Compound & Space group & Case & experiment & Functional & Remark & Result \\
\hline
ordered Sn$_{0.5}$Si$_{0.5}$O$_{2}$ & P2$_{1}$, no. 4 & - & - & PBE & - & density 3.523 g/cm³; mean distance to the nearest neighbour 1.745 Å; lattice constant a 5.297 Å; lattice constant b 4.845 Å; lattice constant c 7.744 Å; β of the conventional cell 90.05 ° \\
Ga$_{2}$AsBi & P3m1, no. 156 & - & - & MACE-MPA-0 (machine-learned potential) & - & volume 28.6 Å³/atom \\
TiHf$_{2}$Si$_{6}$ & C222, no. 21 & - & - & PBEsol & - & volume 15.2 Å³/atom \\
ordered GeS$_{0.25}$Se$_{0.5}$Te$_{0.25}$ & Pm, no. 6 & +1% biaxial strain in the (001) plane, other dimensions held & - & HSE06@PBE & - & computed smallest direct gap 1.174 eV \\
TiS & P63/mmc & -1.6% uniaxial strain along [0001] & unstrained TiS (P63/mmc): volume = 15.18 Å³/atom (diffraction) & PBEsol & - & volume 14.2 Å³/atom \\
ordered Mg$_{0.5}$Zn$_{0.5}$Br$_{2}$ & - & 2D sheet & - & SevenNet-l3i5 (machine-learned potential) & - & formation energy -1.26 eV/atom \\
CdHg2Zn2Te5 & Imm2 & +1.5% uniaxial strain along [100] & - & PBEsol & doubtful: the gap is so narrow that the bands may be crossed or inverted & computed band gap 0.07 eV \\
Cd$_{2}$ZnSeTe$_{2}$ & Imm2, no. 44 & - & - & LDA & - & bulk modulus 53 GPa \\
Zr2WMoS8 & Pm & +2% biaxial strain in the (001) plane & - & PBE+D3(BJ) & - & longest distance from Zr to its first shell of neighbours 2.623 Å; strain normal to the (001) plane -1.025 % \\
ordered Hf$_{0.25}$Ti$_{0.75}$O$_{2}$ & P2, no. 3 & +2% biaxial strain in the (001) plane & - & PBEsol & - & volume 10.9 Å³/atom \\
NiSnC & F$\bar{4}$3m, no. 216 & - & - & PBE & without LO-TO splitting & highest zone-center phonon frequency 237 cm-1 \\
CdS & P6$_{3}$mc, no. 186 & - & CdS (ZnS type): formation enthalpy = -0.84 eV/atom & PBE & - & formation energy -0.63 eV/atom \\
LiPtCrF$_{6}$ & P$\bar{3}$1c, no. 163 & - & - & PBE+U & - & net magnetic moment 0.11 μB/atom \\
ZrSiC$_{2}$ & R3m, no. 160 & +4.5% biaxial strain in the (0001) plane, other dimensions held & - & GW (G₀W₀@PBEsol) & - & computed smallest direct gap 1.598 eV \\
SnSi$_{2}$Ge$_{3}$ & I$\bar{4}$m2, no. 119 & - & - & PBE & - & computed smallest direct gap 0.218 eV \\
GeSSe & P3m1, no. 156 & - & - & PBE+D3(BJ) & - & bulk modulus 40 GPa \\
ordered InSe$_{0.625}$S$_{0.375}$ & P3m1, no. 156 & - & - & HSE06@PBE & - & computed smallest direct gap 0.969 eV \\
AgGaSeTe & R3m & on the lattice of InGaSeTe & - & PBE+D3(BJ) & - & mean distance to the nearest neighbour 2.611 Å \\
NaNbS$_{2}$ & P6$_{3}$/mmc, no. 194 & - & - & HSE06@PBE & - & computed band gap 1.01 eV \\
Sc$_{5}$Ga$_{2}$N$_{7}$ & R$\bar{3}$m, no. 166 & +0.5% biaxial strain in the (0001) plane & - & PET-OMat-S+D3(BJ) (machine-learned potential) & - & energy relative to the unstrained cell 0.791 meV/atom; mean in-plane stress, positive in tension 2.341 GPa \\
NbSiC$_{2}$ & Pm, no. 6 & - & - & PBEsol & - & formation energy 0.07 eV/atom \\
GaAl$_{2}$Sb$_{3}$ & I$\bar{4}$m2, no. 119 & - & - & PET-MAD-S 1.6 (machine-learned potential) & - & bulk modulus 50 GPa \\
TaVNb2S10 & Cm & - & - & PBEsol & - & density 3.796 g/cm³; mean distance to the nearest neighbour 2.301 Å; lattice constant a 9.590 Å; lattice constant b 9.324 Å; lattice constant c 7.620 Å; β of the conventional cell 108.6 ° \\
ordered Al$_{0.5}$In$_{0.5}$GaS$_{3}$ & R3, no. 146 & +1.8% shear strain between [0001] and [1-100] & - & PBEsol & - & mean distance to the nearest neighbour 2.392 Å; shortest distance from Ga to its first shell of neighbours 2.368 Å; longest distance from Ga to its first shell of neighbours 2.645 Å \\